First-principles data

rhombohedral BaMg2Bi2O8 (R-3, #148)
functional: DD-RSH-CAM+SOC
calculated min. direct gap: 3.805 eV

Ag2CdSiS4 (Pmn21), +1.6% biaxial strain in the (010) plane, other dimensions held
functional: PBEsol
calculated min. direct gap: 0.940 eV
measured: unstrained Ag2CdSiS4 (Pmn21): band gap 2.56 eV (powder, diffuse reflectance)

rhombohedral SnGeSSe (R3m, #160), +4.5% biaxial strain in the (0001) plane
functional: HSE06
calculated min. direct gap: 0.562 eV

orthorhombic Pb4SSeTe2 (Pmm2, #25)
functional: MS-B86bl
calculated min. direct gap: 0.493 eV

tetragonal GaAlSb2 (P-4m2, #115)
functional: r2SCAN
calculated min. direct gap: 0.863 eV

triclinic AlPS3Se (P1, #1)
functional: HSE06
calculated min. direct gap: 3.235 eV

rhombohedral KLaTl2I6 (R3, #146)
functional: r2SCANh
calculated min. direct gap: 4.121 eV

rhombohedral HfSeH2 (R3m, #160), -2.25% biaxial strain in the (0001) plane
functional: GW (G0W0@HSE06)
calculated min. direct gap: 1.637 eV

monoclinic Au2CaGeSe2Te2 (C2, #5)
functional: HSE06
remark: doubtful: the cells may differ in a second way, such as a distortion that only some of them made, so their differences needn't come from the stated change
calculated min. direct gap: 2.231 eV

trigonal La3YS6 (P3m1, #156), -1% biaxial strain in the (11-20) plane
functional: HSE06
calculated min. direct gap: 3.031 eV

rhombohedral NaAg2AlCl6 (R3, #146)
functional: evGW0@r2SCAN
calculated min. direct gap: 5.400 eV

tetragonal NaCa2AsO (P4/mmm, #123)
functional: WC
calculated min. direct gap: 0.897 eV